First-principles data

Task: estimate the HSE06 result for KSc2F7 (Cmmm).
Answer: theoretical least direct gap 8.39 eV

Task: estimate the HSE06 result for LiPH<sub>2</sub>Se<sub>2</sub> (C2/m).
Answer: theoretical least direct gap 2.51 eV

Task: estimate the HSE06 result for ordered Sn<sub>0.5</sub>Si<sub>0.5</sub>O<sub>2</sub> (Cmmm).
Answer: theoretical least direct gap 4.26 eV, density 5.96 g/cm³ and energy above competing phases 231 meV/atom

Q: What does HSE06 give for RbAuBr<sub>2</sub>Cl (C2/m)?
A: The theoretical least direct gap is 0.85 eV.

Task: estimate the HSE06 result for BiGaTeO<sub>6</sub> (P-31c).
Answer: theoretical least direct gap 4.03 eV, theoretical band gap with spin-orbit coupling 3.11 eV, density 7.23 g/cm³ and energy above competing phases -35 meV/atom
In the lab, BiGaTeO6 (P312) shows a band gap of 3.49 eV (298 K, UV-vis diffuse reflectance).

Task: estimate the HSE06 result for Li<sub>2</sub>HgO<sub>2</sub> (I4/mmm).
Answer: theoretical least direct gap 4.55 eV

Task: estimate the HSE06 result for potassium tetrabromoindate (KInBr<sub>4</sub>) (Pnna).
Answer: theoretical least direct gap 4.10 eV

Task: estimate the HSE06 result for Tl2InBr2Cl (P-3m1).
Answer: theoretical least direct gap 2.03 eV

Task: estimate the HSE06 result for GaPO4 (I-4).
Answer: theoretical least direct gap 7.00 eV, density 2.95 g/cm³ and energy above competing phases -90 meV/atom
In the lab, GaPO4 (P3121) shows a band gap of 7.1 eV. In the lab, GaPO4 (trigonal, P3121) shows a density of 3.567 g/cm³.

Q: What does HSE06 give for KClF<sub>2</sub> (P4/mmm)?
A: The theoretical least direct gap is 4.56 eV, the density is 2.29 g/cm³ and the energy above competing phases is 56 meV/atom.

Task: estimate the r²SCAN+rVV10 result for RaThTe<sub>4</sub> (P2<sub>1</sub>).
Answer: theoretical least direct gap 0.91 eV

Task: estimate the r2SCAN result for LiUSiO<sub>5</sub> (P2<sub>1</sub>/c).
Answer: theoretical least direct gap 1.78 eV